Computed values

With r2SCAN, we obtain for AlCuPt2 [Pmmm, No. 47] an intrinsic resistivity at 300 K of 4.5 μΩ·cm.
Calculations on AgAuIn4 [P4/mmm, No. 123] with PBEsol yield an intrinsic resistivity at 300 K of 8.3 μΩ·cm.
With rVV10, we obtain for PtS6SnZr [Cm, No. 8] (fixed ZrSnPtSe6 cell) a lowest zone-center optical phonon frequency (negative if imaginary) of -34.42 cm^-1.
With r2SCAN, we obtain for ordered InI0.5Cl0.5 [C2/m, No. 12] an electronic density of states near the Fermi level (within about 0.4 eV) of 0.056 states/eV per atom.
Calculations on BrClIY [C2, No. 5] with mBEEF (remark: doubtful) yield a hole effective mass m_h* harmonically averaged over directions of 1.710 m₀.
With PBEsol, we obtain for Y3Sc2GaN6 [P3m1] an E_form of -1.56 eV per atom.
With PBEsol, we obtain for Hf2Na2O5 [C2/m, No. 12] (remark: without LO-TO splitting) a highest-frequency Γ mode without LO–TO splitting of 805 cm^-1.
With PBEsol, we obtain for Ca2Zn2SiGe [P-6m2] a computed band gap of 0.00 eV.
Calculations on BeSTeZn [Pm, No. 6] with LDA yield a computed band gap of 1.13 eV.
Calculations on 15R-CSi (-1.6% strain applied along the [11-20] axis) with SevenNet-l3i5 (machine-learned potential) yield a strain-induced change in total energy of 2.782 meV per atom and a uniaxial stress (tension positive) of -5.286 GPa.
Calculations on AtSY [P21/m, No. 11] (fixed BiSAt cell) with HSE03 yield a computed band gap of 3.25 eV.
With rigid-ion Morse (force field), we obtain for NiO2Zn [Pmmm, No. 47] an atomic volume of 9.1 Å3/atom.
Calculations on CoNi2Pd [R3m, No. 160] with HSE06 yield a computed band gap of 0.00 eV.
Experimentally, LaO4V (monoclinic monazite, P21/c) has a band gap of 3.5 eV (powder). Calculations on t-LaO4V with LDA yield a computed band gap of 3.00 eV.
With MS-B86bl, we obtain for GaAlN2 [I-42d] (+0.8% biaxial strain in the (100) plane) an atomic volume of 11.1 Å3/atom.
Calculations on Ti2V2CN [Imm2] with PBEsol yield a lowest zone-center optical phonon frequency (negative if imaginary) of 213.7 cm^-1, a total EPC strength λ of 0.291 and a conduction-electron mean free path at 300 K of 5.392 nm.